First-principles data

Task: estimate the GW (G0W0 from r²SCAN) result for Li3BiO4 in I-43m.
Answer: computed minimum direct band gap 3.450 eV

Q: What does PBE0 give for Sn3SiS4Se4 in P2/m (biaxial ε∥ = +1.5%, (100) plane)?
A: The computed minimum direct band gap is 2.307 eV.

Q: What does DFT (PBEsol) give for NbCoSi in F-43m?
A: The computed minimum direct band gap is 1.130 eV.

Task: estimate the HLE17 result for CdZn5SSe5 in P3m1.
Answer: computed minimum direct band gap 2.168 eV

Task: estimate the HSE06+D3 result for InSiS3 in P-31m (+2% uniaxial strain along [1-100]).
Answer: computed minimum direct band gap 2.928 eV, strain energy 2.828 meV per atom and tension-positive uniaxial stress 2.067 GPa

Task: estimate the r2SCAN meta-GGA result for KB2AsO6 in R-3.
Answer: computed minimum direct band gap 4.718 eV

Q: What does HSE06 hybrid DFT give for InSbCl6 in C2/m?
A: The computed minimum direct band gap is 2.831 eV.

Q: What does HSE06 hybrid DFT give for BaCd3O4 in Cmmm?
A: The computed minimum direct band gap is 0.986 eV.

Q: What does PBE0 give for Cd2LuSbO6 in C2/m?
A: The computed minimum direct band gap is 3.894 eV and the median ħω of optical transitions is 10.88 eV.

Q: What does HSE06 hybrid DFT give for In3Ga4SbAs6 in Cm (biaxial ε∥ = -1%, (001) plane)?
A: The computed minimum direct band gap is 0.349 eV.

Task: estimate the DFT-LDA result for krypton in P6_3/mmc (under 4 GPa).
Answer: computed minimum direct band gap 7.202 eV
When Kr (Fm-3m) at ambient pressure is measured, the band gap is 11.6 eV (exciton series limit in absorption and reflection).

Q: What does GLLB-SC give for In3GaSe4 in P3m1?
A: The computed minimum direct band gap is 0.974 eV.

Q: What does HSE06 hybrid DFT give for Rb2KNaCu2Sb2 in Pm?
A: The computed minimum direct band gap is 1.834 eV.

Task: estimate the HSE06 hybrid DFT result for Hf4SnS4Se6 in P3m1.
Answer: computed minimum direct band gap 1.746 eV

Q: What does HSE06+D3(BJ) give for C7H10O5 in P1?
A: The computed minimum direct band gap is 6.700 eV.

Task: estimate the rVV10 result for CH7N7O4 in Pc (remark: doubtful: the cell isn't fully relaxed).
Answer: computed minimum direct band gap 2.128 eV

Task: estimate the HSE06 hybrid DFT result for MgCd2Zn3S6 in P3m1.
Answer: computed minimum direct band gap 2.575 eV and directional harmonic mean hole mass ⟨1/mh*⟩⁻¹ 0.618 m0

Q: What does HSEsol give for BaAl2Hf2O8 in P-3 (using the BaAl2Ti2O8 cell parameters)?
A: The computed minimum direct band gap is 5.979 eV and the directional harmonic mean hole mass ⟨1/mh*⟩⁻¹ is 3.755 m0.

Task: estimate the HSE06 hybrid DFT result for MgCd6S7 in R3m (+1.5% biaxial strain in the (0001) plane, other dimensions held).
Answer: computed minimum direct band gap 2.291 eV, strain energy 3.804 meV per atom and mean in-plane normal stress in the tension-positive convention 1.903 GPa

Q: What does GW (G0W0 from r²SCAN) give for Se2I in C2/m?
A: The computed minimum direct band gap is 1.486 eV.

Q: What does DD-r²SCANH give for C10H10Fe in P2_1/c?
A: The computed minimum direct band gap is 7.193 eV.

Task: estimate the rVV10 result for C10H4Cl5NO2S in P-1.
Answer: computed minimum direct band gap 2.020 eV

Task: estimate the HSE06 hybrid DFT result for GaAlPSb in P-4m2.
Answer: computed minimum direct band gap 1.034 eV

Q: What does B3PW91 give for TeSe3O in P1?
A: The computed minimum direct band gap is 2.362 eV.